DFT results

Ni2Cr2O7 in C2/m, #12 / r²SCAN / net magnetic moment 0.55 μB/atom
NbCo in Pm-3m, #221, uniaxial ε_[111] = +1%, ε⊥ = 0 / PBEsol / net magnetic moment 0.00 μB/atom
FeCo3 in Pm-3m, #221 / PBEsol / net magnetic moment 1.78 μB/atom
Cu2MnSn in Cmcm, #63, -0.75% isotropic strain within the (100) plane / LDA / net magnetic moment 0.92 μB/atom; vs measured: unstrained Cu2MnSn (Fm-3m): saturation moment per atom 1.02 μB (printed as average moment per Mn atom)
L10 FePd, AFM stacking of FM (001) layers / r2SCAN+rVV10 / net magnetic moment 0.00 μB/atom; vs measured: Fe0.5Pd0.5 (alloy, Fm-3m): saturation moment per atom 1.604 μB
CrBr3 in R-3, -1.5% uniaxial strain along [1-100] / LDA / net magnetic moment 0.75 μB/atom; vs measured: CrBr3 (R-3): net moment 0.75 μB/atom (by SQUID magnetometry, on single crystals)
Li2WCr3O8 in Cmc21, #36 / PBE+U / net magnetic moment 0.14 μB/atom
rutile VO2 in P42/mnm, #136, +1.2% isotropic strain within the (001) plane / rev-vdW-DF2 / net magnetic moment 0.33 μB/atom